First-principles data

SnAuCu (space group F-43m), (110) face, 4.3 Å film by r2SCAN+SOC => surface energy 0.88 J/m2
Ru<sub>12</sub>NbTa<sub>3</sub> (space group Im-3m) by PBEsol => longitudinal speed of sound in a polycrystal 6.096 km/s, transverse speed of sound in a polycrystal 3.307 km/s, elastic Debye temperature 452.5 K
Hf2ZrFe6Al3 (space group Immm) by r2SCAN (remark: doubtful: the cells may be in different spin or electronic states, so their differences needn't come from the stated change) => net magnetic moment 0.99 μB/atom
LaRh2 (space group P63/mmc) by HSE06 => density of states within about 0.4 eV of the Fermi level 0.502 states/eV per atom
Pt<sub>3</sub>IrGe<sub>4</sub> (space group Pm), neutral missing Ir atom (V<sub>Ir</sub>), 32-atom cell by r2SCAN => mean outward shift of the defect site's first shell of neighbours -0.063 Å, largest shift of a host atom 0.164 Å
LuLi<sub>2</sub>KSb<sub>2</sub> (space group P-3m1) by PBEsol => elastic constant C13 15.45 GPa, elastic constant C33 34.54 GPa, elastic constant C44 16.78 GPa, Poisson's ratio (Hill average) 0.194, longitudinal speed of sound in a polycrystal 3.352 km/s, transverse speed of sound in a polycrystal 2.066 km/s
In<sub>3</sub>Ir (space group Pnma), (100) face, 11.2 Å film by PBEsol => density of states within about 0.4 eV of the Fermi level 0.482 states/eV per atom
MoTaSe<sub>4</sub> (space group Pmma), nanosheet, 1 layer by vdW-DF2 => density of states within about 0.2 eV of the Fermi level 0.627 states/eV per atom
Al<sub>3</sub>Ni<sub>2</sub>Co<sub>6</sub>Rh (space group Fmmm), neutral missing Al atom (V<sub>Al</sub>) (next to 8 Co, 3 Ni and 1 Rh), 36-atom cell by PBEsol (remark: doubtful: it relaxed to a cell whose proportions differ from the given one's by over 8%) => density of states within about 0.4 eV of the Fermi level 1.211 states/eV per atom, spin polarisation near the Fermi level -48.23 %, net spin moment of the cell 27.63 μB, largest spin moment on one atom 1.514 μB
Ti2CrIr (space group Fm-3m), (110) surface, 4.3 Å film by r2SCAN+rVV10 => net magnetic moment 0.89 μB/atom
Al<sub>2</sub>Ag<sub>2</sub>SSe<sub>3</sub> (space group C2) by r2SCAN => formation energy -0.79 eV/atom
SnS (space group I4/m), (100) face, 5.5 Å film by PBEsol => ionization energy 4.87 eV; vs experiment: SnS (Pnma): ionisation energy 4.71 eV (single crystal, (100) face, XPS valence band edge and secondary electron cutoff)